EAM (force field) gives Fe2PtPd (P4/mmm) a bulk modulus B of 190 GPa.
PET-OMat-S (machine-learned potential) gives CrMnP (No. 129) a bulk modulus B of 141 GPa.
MACE-MPA-0 (machine-learned potential) predicts that CoNi3SiGe3 (No. 6) has a bulk modulus B of 147 GPa.
PBE+D3(BJ) predicts that α-SnO (P4/nmm) (started as P4/nmm) has a bulk modulus B of 41 GPa. As measured, it has a bulk modulus of 35 GPa (powder, energy-dispersive X-ray diffraction under pressure).